Calculated properties

As measured, undoped LiIO3 (P63) has a band gap of 4.0 eV (298 K). At the HSE06@PBE level, the neutral point defect Vac_I in α-LiIO3 (supercell of 30 atoms) (remark: doubtful) shows a calculated widest band gap in the vicinity of the Fermi level of 3.136 eV.
According to r2SCAN meta-GGA, the neutral point defect O_i in Zr3Si3N8 [R3, #146] (supercell of 28 atoms) has a calculated widest band gap in the vicinity of the Fermi level of 3.034 eV and a calculated HOMO-LUMO energy gap ΔEHL of 3.034 eV.
In the lab, undoped LiNbO3 (R3c) shows a band gap of 4.0 eV (approximate). According to GGA-PBEsol, the point defect Co_Li in ferroelectric LiNbO3 (site fraction 1/8) has a calculated widest band gap in the vicinity of the Fermi level of 1.293 eV and a calculated HOMO-LUMO energy gap ΔEHL of 0.698 eV.
At the HSE06@PBE level, ordered AlP0.5As0.5 [R3m, #160] shows a calculated widest band gap in the vicinity of the Fermi level of 2.051 eV and a calculated HOMO-LUMO energy gap ΔEHL of 2.051 eV.
At the GGA-PBE level, a neutral In vacancy in Sc3InO6 [R3] (40-atom cell) shows a calculated widest band gap in the vicinity of the Fermi level of 3.429 eV and a calculated HOMO-LUMO energy gap ΔEHL of 0.274 eV.
At the GGA-PBE level, the point defect Ca_Sc in ordered Sc0.5Ga0.5N [R-3m, #166] (25% Ca substitution) shows a calculated widest band gap in the vicinity of the Fermi level of 1.655 eV and a calculated HOMO-LUMO energy gap ΔEHL of 0.000 eV.
As measured, undoped InGaZnO4 (R-3m) has a band gap of 3.27 eV (powder, optical gap). At the HSE06 hybrid DFT level, the neutral point defect Zn_In in InGaZnO4 [Imma, #74] (supercell of 28 atoms) shows a calculated widest band gap in the vicinity of the Fermi level of 2.541 eV, a calculated HOMO-LUMO energy gap ΔEHL of 0.000 eV, a net spin magnetic moment per cell of 1 μ_B and a highest spin magnetic moment among all atomic sites of 0.138 μ_B.
At the LDA (VWN) level, the point defect In_Cd (site 2 of 3) in Mg3Cd3SeTe5 [P3m1, #156] (16.7% In substitution) shows a calculated widest band gap in the vicinity of the Fermi level of 0.311 eV and a calculated HOMO-LUMO energy gap ΔEHL of 0.000 eV.
According to HSE06 hybrid DFT, ordered Hg0.5Zn0.5S0.5Se0.5 [R3m, #160] has a calculated widest band gap in the vicinity of the Fermi level of 1.265 eV and a calculated HOMO-LUMO energy gap ΔEHL of 1.265 eV.
When MgGeN2 (Pna21) is measured, the band gap is 4.28 eV (film, optical transmittance). According to GGA-PBE, the point defect O_N (site 1 of 2) in orthorhombic MgGeN2 (site fraction 1/16) has a calculated widest band gap in the vicinity of the Fermi level of 2.434 eV and a calculated HOMO-LUMO energy gap ΔEHL of 0.000 eV.
At the HSE06@PBE level, ordered BaHf0.5Zr0.5O3 [P4/mmm, #123] shows a calculated widest band gap in the vicinity of the Fermi level of 5.183 eV and a calculated HOMO-LUMO energy gap ΔEHL of 5.183 eV.
When undoped ZnS (4H, P63mc) is measured, the band gap is 3.85 eV. According to r2SCAN meta-GGA, the neutral point defect Vac_Zn (site 1 of 2) in 4H-ZnS [P63mc, #186] (supercell of 32 atoms) (remark: doubtful: the moment doesn't fit the electron count, so bands are partly filled on this k-mesh) has a calculated widest band gap in the vicinity of the Fermi level of 2.375 eV and a calculated HOMO-LUMO energy gap ΔEHL of 0.000 eV.